Al₃NP₂ (Imm2, no. 44) by PET-OMat-S (machine-learned potential) (remark: without LO-TO splitting) → highest zone-center phonon frequency 639 cm-1
YLaO₃ (P3m1, no. 156) by DFT-PBEsol (remark: without LO-TO splitting) → highest zone-center phonon frequency 492 cm-1
AlB2-type NbB₂ (P6/mmm, no. 191), at p = 6 GPa by DFT-PBEsol (remark: without LO-TO splitting) → highest zone-center phonon frequency 840 cm-1
LiF (Fm3̄m, no. 225), at p = 5 GPa by DFT-PBE (remark: without LO-TO splitting) → highest zone-center phonon frequency 325 cm-1; vs measured: LiF (Fm-3m) at ambient pressure: highest zone-centre phonon 305.2 cm⁻¹
Ni₂ScSi₂ (I4/mmm, no. 139) by DFT-PBEsol (remark: without LO-TO splitting) → highest zone-center phonon frequency 474 cm-1
CsCl-type InLa (Pm3̄m, no. 221) by PET-OMAD-S (machine-learned potential) (remark: without LO-TO splitting) → highest zone-center phonon frequency 101 cm-1
tetragonal ZrH₂ by DFT-PBEsol (remark: without LO-TO splitting) → highest zone-center phonon frequency 1306 cm-1
rock-salt BaS, ε_biax = +2.4% in the (001) plane by PBE+D3(BJ) (remark: without LO-TO splitting) → highest zone-center phonon frequency 165 cm-1; vs measured: unstrained BaS (Fm-3m): highest zone-centre phonon 150 cm⁻¹ (infrared reflection TO mode)
SnPb₂STe₂ (P3̄m1, no. 164) by PET-OMAD-S (machine-learned potential) (remark: without LO-TO splitting) → highest zone-center phonon frequency 176 cm-1
Zn₂MgTe₃ (P3m1, no. 156) by PET-OMAD-S (machine-learned potential) (remark: without LO-TO splitting) → highest zone-center phonon frequency 272 cm-1
SnAuPdSb (P3m1, no. 156) by DFT-PBEsol (remark: without LO-TO splitting) → highest zone-center phonon frequency 187 cm-1
Al₄Pt (I4/mmm, no. 139) by DFT (r2SCAN) (remark: without LO-TO splitting) → highest zone-center phonon frequency 340 cm-1